Q: What does SevenNet-0 (machine-learned potential) give for NaAuRe2O8 in No. 82 (remark: without LO-TO splitting)?
A: The top zone-centre optical mode is 910 1/cm.

Task: estimate the PBE+D3(BJ) result for NbSSe in No. 160.
Answer: computed electronic band gap 0.00 eV

Task: estimate the bond-order (force field) result for ZB GaAs ((001) biaxial strain, ε = -3%).
Answer: mean atomic volume 22.0 Å³/atom
In experiments on unstrained GaAs (F-43m), the volume is 22.59 Å³/atom (diffraction).

Q: What does r2SCAN+D4 give for MgZnO2 in P3m1 (-1% biaxial strain in the (10-10) plane)?
A: The hole conductivity effective mass (directional harmonic mean) is 1.309 m₀.

Q: What does LDA give for ordered Zr0.5Ti0.5S2 in No. 115 (under 8 GPa)?
A: The mean atomic volume is 17.3 Å³/atom.

Task: estimate the AM05 result for Sc3Ga2AlN6 in No. 8 ((100) biaxial strain, ε = +0.8%).
Answer: conduction-band effective mass 0.32 m₀

Q: What does PBEsol give for HfVO4 in No. 4 ((010) biaxial strain, ε = +3%)?
A: The density of states within about 0.4 eV of the Fermi energy is 0.387 states/eV per atom, the near-EF spin polarization is 96.93 % and the maximum local spin moment is 0.994 μB.

Q: What does MACE-MPA-0 (machine-learned potential) give for TaWNbP3 in No. 156 (remark: without LO-TO splitting)?
A: The top zone-centre optical mode is 288 1/cm.

Q: What does PBEsol give for Sr6CN2Se in No. 123?
A: The a-axis length is 4.971 angstrom, the c is 10.05 angstrom, the calculated density is 4.312 g/cm3 and the average nearest-neighbour interatomic distance is 2.686 angstrom.

Task: estimate the PBE result for W2MoSi6 in No. 69 (+1.6% [010] uniaxial strain, lateral dimensions fixed) (remark: doubtful).
Answer: density of states within about 0.2 eV of the Fermi energy 0.102 states/eV per atom

Q: What does PBE give for Tb3Fe4Pb4 in No. 71?
A: The mean atomic volume is 22.2 Å³/atom.

Q: What does LDA give for Cd3HgSTe3 in No. 46?
A: The mean atomic volume is 30.4 Å³/atom.